r2SCAN gives calcium copper zinc phosphide (Ca$_3$Cu$_2$Zn$_2$P$_4$) (#164) a mean atomic volume of 18.6 Å³/atom. Experiment gives it a volume of 18.71 Å³/atom (diffraction).
PET-OMat-S (machine-learned potential) gives WTaAl10 (P312) a mean atomic volume of 15.8 Å³/atom.
r2SCAN predicts that the Ca-Pd-Cu-Zn compound CaPdCuZn (#160) has a mean atomic volume of 19.5 Å³/atom.
PBEsol gives yttrium tungsten nitride (YWN$_3$) (#11) a mean atomic volume of 15.4 Å³/atom.
Stillinger-Weber (force field) gives Cd5HgSe4Te2 (P3m1) a mean atomic volume of 29.7 Å³/atom.
HSE06 predicts that magnesium copper telluride (MgCu$_2$Te$_2$) (#166) has a mean atomic volume of 22.3 Å³/atom.
PBEsol predicts that V (Im-3m) (+1.5% uniaxial strain along [111]) has a mean atomic volume of 13.0 Å³/atom. When unstrained V (Im-3m) is measured, the volume is 13.82 Å³/atom (diffraction).
r2SCAN+rVV10 gives InGaBP3 (P63mc) (-3% biaxial strain in the (0001) plane) a mean atomic volume of 17.9 Å³/atom.
LDA gives Zn5SSe2Te2 (R3m) a mean atomic volume of 18.8 Å³/atom.
rev-vdW-DF2 gives zirconium sulfide (ZrS) (#129) a mean atomic volume of 17.9 Å³/atom. Measurements on it find a volume of 19.88 Å³/atom (diffraction).
PET-OMat-S (machine-learned potential) predicts that the Ti-Mn-Ir-Sn compound TiMnIrSn (#216) has a mean atomic volume of 15.1 Å³/atom.
SevenNet-l3i5 (machine-learned potential) gives the Mg-Sr compound Mg$_2$Sr (#227) a mean atomic volume of 31.3 Å³/atom. In the lab, Mg2Sr (P63/mmc) shows a volume of 31.40 Å³/atom (diffraction).